* Ag3PS4 (Pmn21): an optimally tuned hybrid with spin-orbit coupling calculated band-gap energy 2.6 eV [experiment: band gap 2.43 eV (powder, diffuse reflectance)]